| crystal | symmetry | case | experiment | theory | remark | result |
|---|---|---|---|---|---|---|
| wurtzite boron monophosphide | No. 186 | - | BP (F-43m): static permittivity = 11 | GGA-PBEsol | doubtful | εs 9.4 |
| CsCl-type LiAg | No. 221 | (110) surface, d_slab = 13.2 Å | - | LDA (VWN) | doubtful: it includes the strain energy of another functional's geometry | surface energy γ 0.82 J/m² |
| InGa5P6 | No. 1 | neutral Ga monovacancy (site 4 of 5), supercell of 24 atoms | - | HSE | - | calculated max. energy gap near EF 1.011 eV; calculated ε(lowest unoccupied) − ε(highest occupied) 0.000 eV; total spin magnetic moment of the cell 1.006 μ_B; max. atomic spin moment ms 0.189 μ_B |
| vanadium aluminium carbide MAX phase | - | - | - | GGA-PBEsol | - | density of states N(E) averaged over approximately EF ± 0.4 eV 0.547 states/eV per atom |
| Sr2NF | - | (11-20) film, about 8 Å thick ({110} on the underlying cubic axes) | - | DFT-LDA | - | calculated band gap 0.58 eV |
| lithium hexafluorohafnate (Li2HfF6) | No. 162 | (10-10) surface, d_slab = 8.6 Å | - | GGA-PBE | - | valence band maximum below the vacuum level 8.64 eV |
| YSc4N5 | No. 87 | - | - | revTPSS | doubtful: it includes the strain energy of another functional's geometry | ΔHf -1.93 eV per atom |
| ordered Bi2S1.5Te1.5 | No. 8 | (010) surface, d_slab = 8.4 Å | - | r²SCAN | doubtful: it includes the strain energy of another functional's geometry | surface energy γ 0.33 J/m² |
| platinum ditelluride (PtTe2) | - | thin film exposing the (10-10) face, t ≈ 10 Å, outermost Te atoms replaced with S | - | GGA-PBE | - | density of states N(E) averaged over approximately EF ± 0.2 eV 0.621 states/eV per atom |
| scheelite-type yttrium orthoarsenate | No. 88 | Hf incorporated on the Y sublattice, 1 out of 4 | - | HSE06@PBE | - | calculated max. energy gap near EF 2.499 eV; calculated ε(lowest unoccupied) − ε(highest occupied) 1.593 eV; total spin magnetic moment of the cell 1 μ_B; max. atomic spin moment ms 0.238 μ_B |
| AuCuSn2 | No. 164 | (11-20) surface, d_slab = 8.6 Å | - | GGA-PBEsol | - | work function φ 4.53 eV |
| Co4NiSi10 | No. 2 | neutral Ni-on-Co antisite (site 2 of 2), supercell of 30 atoms | - | GGA-PBE | - | mean radial displacement of the defect's first coordination shell (positive outward) 0.025 Å; largest atomic shift in the host crystal 0.030 Å |